In4Al2N3Sb3 (Cm) was studied in r2SCAN meta-GGA, where its ρ equals 5.628 g/cm^3, its mean nearest-neighbour (NN) spacing equals 2.248 Å, its a-axis length equals 14.67 Å, its lattice parameter b equals 3.289 Å, its lattice constant c equals 11.29 Å and its conventional-cell β equals 94.18 deg. Within MACE-MPA-0 (machine-learned potential), cubic BaPbO3 (Pm-3m) is found to have an enthalpy of formation of -1.83 eV/atom. SrTi3O6 (R32) was studied in DFT (PBEsol), where its density of states within about 0.2 eV of the Fermi energy equals 0.519 states/eV per atom and its electron spin polarization in an energy window around E_F equals 84.84 %. CoFeSeTe (Pmm2, no. 25) ((001) in-plane biaxial strain of -0.75%) was studied in rev-vdW-DF2, where its volume equals 19.4 Å³ per atom. Within DFT (PBEsol), Al3As2Sb (P3m1, no. 156) (+0.75% uniaxial strain parallel to [1-100]) is found to have an a-axis length of 4.140 Å, a lattice constant c of 20.36 Å, a ρ of 3.895 g/cm^3, a mean nearest-neighbour (NN) spacing of 2.506 Å, a shortest As–neighbor distance in the first coordination shell of 2.470 Å and a longest As–neighbour distance in the first coordination sphere of 2.511 Å. Within DFT-LDA, NbSnTe4 (P-6m2, no. 187) is found to have a density of states within about 0.2 eV of the Fermi energy of 0.887 states/eV per atom. BiSeCl (Pnma, no. 62) (P = 3 GPa) was studied in DFT (PBE) (remark: doubtful: the cell's symmetry or starting geometry may have kept it from a lower structure), where its wavenumber of the lowest-lying optical phonon at the Brillouin zone centre (negative if imaginary) equals 17.06 cm⁻¹, its average ε_∞ equals 7.842 and its isotropically averaged refractive index n(λ → ∞) equals 2.800. Within DFT (PBE), Nb2Zr2HfO10 (R-3m, no. 166) ((0001) in-plane biaxial strain of -1%) (remark: doubtful) is found to have a density of states within about 0.4 eV of the Fermi energy of 0.514 states/eV per atom. Mo3Hf3C2N4 (P-3m1, no. 164) was studied in SevenNet-0 (machine-learned potential), where its wavenumber of the lowest-lying optical phonon at the Brillouin zone centre (negative if imaginary) equals 45.93 cm⁻¹. Within vdW-DF-C09, HfTi3CN3 (Amm2, no. 38) ((100) in-plane biaxial strain of +1.5%) is found to have a density of states within about 0.2 eV of the Fermi energy of 0.362 states/eV per atom, an E_strained − E_unstrained of 8.041 meV/atom and an avg. in-plane stress (+ = tension) of 8.254 GPa. La2YLuO6 (P3m1) (+1% uniaxial strain along [11-20]) was studied in DFT (PBE) (remark: doubtful), where its electron effective mass m* equals 1.62 m0. NiAs-type MoN (P63/mmc, no. 194) (+4.5% uniaxial strain parallel to [11-20]) was studied in PET-OMat-S (machine-learned potential), where its volume equals 10.2 Å³ per atom. Experiment gives unstrained MoN (P63mc) a volume of 10.01 Å³/atom (diffraction). Within DFT-LDA, antifluorite Na2Se (-1% uniaxial strain parallel to [001]) is found to have an E_strained − E_unstrained of 0.319 meV/atom and a uniaxial normal stress (compression negative) of -0.413 GPa. ZnMgSiO4 (Imma, no. 74) ((001) in-plane biaxial strain of +1.6%) was studied in rigid-ion Morse (force field), where its volume equals 10.0 Å³ per atom. rhombohedral GeSe (R3m, no. 160) was studied in rev-vdW-DF2, where its B_0 equals 42 GPa. Measurements on GeSe (Pnma) find a bulk modulus of 37.9 GPa. Within DFT (PBEsol), Ti2CSi (R-3m, no. 166) ((10-10) in-plane biaxial strain of -0.75%) is found to have a strain perpendicular to the (10-10) plane of 0.503 %. YGaAlN3 (P3m1) was studied in DFT (PBEsol), where its hole effective mass m_h* harmonically averaged over directions equals 0.547 m0. Within DFT (PBE), tetragonal perovskite NbSrO3 (I4/mcm, no. 140) (in the unit cell of SrRuO3) is found to have a theoretical E_gap of 0.00 eV. Within PBE0, VZnAsO6 (Cm, no. 8) is found to have a theoretical E_gap of 4.54 eV. FeLiAs (P4/nmm, no. 129) (FM ordering) was studied in DFT (PBE), where its density of states within about 0.4 eV of the Fermi energy equals 0.625 states/eV per atom, its electron spin polarization in an energy window around E_F equals -30.90 % and its largest single-site spin moment (m_max) equals 0.383 Bohr magnetons. ZnCdSi2O6 (R3, no. 146) ((0001) in-plane biaxial strain of +1.5%) was studied in DFT (PBEsol), where its E_strained − E_unstrained equals 6.104 meV/atom and its avg. in-plane stress (+ = tension) equals 6.859 GPa. TaNbN2 (P-6) was studied in DFT (PBEsol), where its volume equals 11.2 Å³ per atom. Ge2ZrSiO6 (Amm2, no. 38) was studied in r²SCAN+rVV10, where its hole effective mass m_h* harmonically averaged over directions equals 0.862 m0. Ga5As4Sb (I-4m2, no. 119) was studied in PET-OMAD-S (machine-learned potential), where its volume equals 23.8 Å³ per atom.